Simulation summary

* tetragonal Zr4Hf4SiGe3 (I4mm): DFT-PBEsol E_form -0.7 eV/atom
* tetragonal Ni2CuAl (P4/mmm): DFT-r2SCAN V/N 11 Å³ per atom
* hexagonal YPd2Al (P6_3/mmc), at 9 GPa: PET-OMAD-S (machine-learned potential) lowest zone-center optical phonon frequency (negative if imaginary) 89.55 cm^-1
* rhombohedral KMg4Sb3 (R-3m): r²SCAN+D3(BJ) V/N 30 Å³ per atom
* trigonal Sn2S2SeTe (P3m1): rVV10 electronic DOS in a window of about ±0.2 eV centered on the Fermi energy 0.273 states/eV per atom, modulus of rigidity (Hill average) 13.87 GPa, Young's modulus (Voigt–Reuss–Hill average) 36.68 GPa, C11 76.75 GPa, C12 39.52 GPa, C13 20.03 GPa
* orthorhombic GaAl2SbAs2 (Imm2): DFT-HSE06 calculated energy gap 1.7 eV
* monoclinic Ga2Al2P3Sb (C2), on the lattice of Ga2Al2As3Sb: DFT-r2SCAN mean distance to the closest neighbouring atom 2.472 angstrom, mean distance between the phosphorus site and the 4 closest atoms 2.461 angstrom
* trigonal Cu2TeF6 (P-31m): DD-RSH-CAM calculated energy gap 4.1 eV
* monoclinic Ca2Nb2O7 (C2/m): DFT-r2SCAN E_form -3.2 eV/atom [expt.: Ca2Nb2O7 (P21): formation enthalpy = -3346 kJ/mol (298.15 K)]
* trigonal TiAs2O6Cl2 (P-3): HSE06+D3(BJ) bulk modulus B_0 15 GPa
* monoclinic KRbLaYS4 (P2/m): DFT-r2SCAN V/N 29 Å³ per atom
* Nb3CrC4 (Pm-3m): RPA@PBEsol (remark: doubtful: it includes the strain energy of another functional's geometry) formation energy referenced to the Fm-3m phases of NbC and CrC 48.07 meV atom⁻¹
* tetragonal HfV2N (P4/nmm): PET-OMat-S (machine-learned potential) C44 52.96 GPa, Poisson's ratio ν_H in the Hill approximation 0.321, aggregate compressional wave velocity V_P 5.713 km s⁻¹, transverse elastic wave velocity in the polycrystal 2.931 km s⁻¹, Debye characteristic temperature from elastic data 416.9 K
* tetragonal Y3RuZn2 (P4/mmm): DFT-PBEsol C33 106.7 GPa, C44 43.65 GPa, directionally averaged bare plasma frequency 4.423 eV, ab-plane unscreened plasma frequency 4.678 eV, intraband plasma energy for polarisation parallel to the c axis 3.865 eV, orientationally averaged ρλ figure of merit 11.40 10⁻¹⁶ Ω m²
* monoclinic KAgTl2O2 (Cm): r²SCAN+D3(BJ)-ATM effective mass of electrons 0.38 m_0
* Mg5S4Te (I-4m2), +1% biaxial strain in the (001) plane: SG4 calculated energy gap 1.7 eV
* orthorhombic Sc6Li2CdGa3 (Immm): DFT-r2SCAN electronic DOS in a window of about ±0.4 eV centered on the Fermi energy 0.699 states/eV per atom, maximum phonon frequency at Γ (simulation cell) 370.6 cm^-1, formation energy referenced to the Fm-3m phases of Sc2CdGa and Sc2LiGa -7.933 meV atom⁻¹
* monoclinic SnPtS3Se (Cm), +3% uniaxial strain along [001], other dimensions held: DD-PBE0 calculated energy gap 1.1 eV
* L12 Fe3Ga, +4.5% shear strain between [001] and [110]: r²SCAN+rVV10 electronic DOS in a window of about ±0.2 eV centered on the Fermi energy 0.408 states/eV per atom, average Fermi velocity 3.470 10⁵ m/s, DOS spin polarization near E_F -44.53 %, max. atomic spin moment m_s 2.550 Bohr magnetons, strain energy per atom 10.28 meV atom⁻¹, shear stress 6.105 GPa [expt.: unstrained Fe3Ga (Fm-3m): ordered moment = 1.7 μB (for Fe)]
* trigonal Hf2SSe2Te (P3m1), -0.75% uniaxial strain along [11-20]: rVV10 lowest zone-center optical phonon frequency (negative if imaginary) 20.72 cm^-1
* orthorhombic Ti2BC (Amm2): SevenNet-l3i5 (machine-learned potential) maximum phonon frequency at Γ (simulation cell) 686.7 cm^-1
* In2SnGeAs2 (P1): DFT-PBEsol V/N 25 Å³ per atom
* tetragonal ordered Al0.5In0.5O (I4mm), +2% uniaxial strain along [110]: r²SCAN+D4 strain energy per atom 4.923 meV atom⁻¹, stress along the uniaxial loading direction (positive for tension) 5.356 GPa
* ZnSiO3 (P-1): DFT-HSE06 effective mass of electrons 0.44 m_0